Computed values

Compound  Space group  Case  Theory  Remark  Result  experiment
magnesium orthosilicate  Cmc2$_1$  Ga-on-Mg substitution (6-fold site), substituted fraction x = 1/12  rVV10  -  net μ$_{spin}$ per cell 0.947 Bohr magnetons; largest single-site spin moment (m$_{max}$) 0.382 Bohr magnetons  -
FeCo3  I4/mmm  (100) surface, 5.2 Å film  PET-OMat-S (machine-learned potential)  -  surface energy 2.60 J m⁻²  -
molybdenum(III) oxide  -  (10$\bar{1}$1)-cut slab, ca. 10 Å thick  BEEF-vdW  -  WF 4.18 eV  -
SrIrZn$_2$  P6$_3$/mmc  Au-on-Zn substitution, substituted fraction x = 1/16  GGA-PBEsol  -  energy of substitution 0.07 eV  -
Hf2Sn2S3Se5  P3m1  Bi substituting for Se (site 3 of 5), 1 in 15  r2SCAN+D3(BJ)  -  cell length a 3.732 Å; cell parameter along the c axis 24.68 Å; average nearest-neighbor distance at the 3-coordinate dopant site 3.021 Å; per-atom volume change ΔV/V$_0$ 0.720 %  -
In$_4$Al$_3$GaS$_6$Se$_2$  -  free-standing 2D crystal  GGA-PBEsol  -  theoretical band gap 2.16 eV  -
Si$_2$CGe(100) surface  C2  film 6.9 angstroms in thickness  HSE  -  theoretical band gap 0.92 eV  -
TmAu$_2$(001) surface  I4/mmm  film 9.0 angstroms in thickness  GGA-PBEsol  -  density of states N(E) averaged over approximately E$_F$ ± 0.2 eV 3.750 states/eV per atom; spin polarization near the Fermi level -91.62 %; largest single-site spin moment (m$_{max}$) 1.336 Bohr magnetons  -
Sn$_2$Ge$_2$Se$_3$Te  Pm  Bi-on-Se substitution (site 4 of 6), substituted fraction x = 1/12  HSE  doubtful: it includes the strain energy of another functional's geometry  energy of substitution 1.98 eV  -
Ru$_2$Ni$_7$PtPd$_2$  I4mm  -  PET-OMat-S (machine-learned potential)  -  K$_0$ 206 GPa  -
cesium iodate  Pmn2$_1$  -  r2SCAN+rVV10  -  theoretical E$_g$ (direct) 3.640 eV  CsIO3 (R3m): band gap 4.2 eV (powder)
BaPb$_5$HfO$_8$  Immm  -  GGA-PBEsol  doubtful: the cell and its end members may not have kept one structure  mixing enthalpy with respect to Fm$\bar{3}$m Ba$_6$HfO$_8$ and Fm$\bar{3}$m Pb$_6$HfO$_8$ -8.778 meV per atom  -
Fe$_3$Ir  -  (100)-cut slab, t$_{film}$ ≈ 8 Å, surface ∥ parent {0001}_hex  TASK  -  density of states N(E) averaged over approximately E$_F$ ± 0.2 eV 0.934 states/eV per atom; spin polarization near the Fermi level -59.98 %; largest single-site spin moment (m$_{max}$) 3.171 Bohr magnetons  -
AgCu$_2$  C2/m  neutral Cu-on-Ag antisite (12-fold site), 36-atom simulation cell  HSE  -  density of states N(E) averaged over approximately E$_F$ ± 0.4 eV 0.244 states/eV per atom  -
LuH$_2$Br  R$\bar{3}$m  -  r2SCAN+D3(BJ)  -  volume per atom 14.5 Å³ per atom  -
Hf$_2$Cr$_3$Ir  P6$_3$/mmc  -  r2SCAN+rVV10  -  density of states N(E) averaged over approximately E$_F$ ± 0.4 eV 0.878 states/eV per atom  -
copper aluminum ditelluride  -  free-standing 2D crystal  HSE  -  electron affinity χ 3.15 eV  -
Cs$_2$Pt$_3$Se$_4$  Fmmm  Br-on-Se substitution, substituted fraction x = 1/16  r²SCAN  -  cell length a 6.669 Å; cell parameter along the b axis 11.41 Å; cell parameter along the c axis 14.31 Å; average nearest-neighbor distance at the 3-coordinate dopant site 2.926 Å; per-atom volume change ΔV/V$_0$ 1.071 %  -
Cs2LiIrBr6  P-3m1  -  HSE  -  volume per atom 33.2 Å³ per atom  -
ScRhNi4  F-43m  -  LDA  -  density of states N(E) averaged over approximately E$_F$ ± 0.4 eV 1.661 states/eV per atom; spin polarization near the Fermi level -7.50 %; largest single-site spin moment (m$_{max}$) 0.122 Bohr magnetons  -
TiNi2Cu  Pmmn  Zr substituting for Ti, 1 in 8  GGA-PBEsol  -  density of states N(E) averaged over approximately E$_F$ ± 0.4 eV 0.557 states/eV per atom  -
In$_2$Al$_4$AsSb$_5$  P1  neutral Al monovacancy (site 4 of 4), vs. pure elements, 24 atoms/cell  HSE  doubtful: it includes the strain energy of another functional's geometry  ΔE$_f$ 3.13 eV  -
Rb2NaMnO4  P21/m  N substituting for O (site 1 of 3), 1 in 16  LDA  doubtful  theoretical largest gap near E$_F$ 1.350 eV  -
Sc$_3$HfPd$_4$  R$\bar{3}$m  Zr-on-Hf substitution, substituted fraction x = 1/4  OFR2  doubtful: it includes the strain energy of another functional's geometry  energy of substitution 0.13 eV  -
Te  P212121  Sb substituting for Te (site 2 of 4), 1 in 32  LDA  doubtful: it includes the strain energy of another functional's geometry  energy of substitution 0.26 eV  -
CaMg$_2$Cu$_2$(110) surface  Cmc2$_1$  film 8.1 angstroms in thickness  r²SCAN  -  surface energy 0.98 J m⁻²  -
CaScZnGa  -  (110) film, about 7 Å thick  GGA-PBEsol  -  WF 3.58 eV  -
Cd6S5Se  Cm  neutral Cd vacancy (site 3 of 6), 36-atom cell  r²SCAN  doubtful: the moment doesn't fit the electron count, so bands are partly filled on this k-mesh  net μ$_{spin}$ per cell 1.248 Bohr magnetons; largest single-site spin moment (m$_{max}$) 0.215 Bohr magnetons  -
La$_3$Ru$_2$Zn$_9$  C2/m  neutral Ru-on-La antisite (17-fold site), 28-atom simulation cell  HSE  -  density of states N(E) averaged over approximately E$_F$ ± 0.4 eV 0.441 states/eV per atom  -
CaMgAg$_5$  I$\bar{4}$m2  Au-on-Mg substitution, substituted fraction x = 1/4  r2SCAN+rVV10  -  density of states N(E) averaged over approximately E$_F$ ± 0.4 eV 0.338 states/eV per atom  -
Ba$_2$La$_2$CuAgO$_8$  Amm2  -  GGA-PBEsol  doubtful: it relaxed to a cell whose proportions differ from the given one's by over 8%  formation enthalpy -2.20 eV atom⁻¹  -
HfZr2Rh3  Immm  -  OFR2  -  theoretical band gap 0.00 eV  -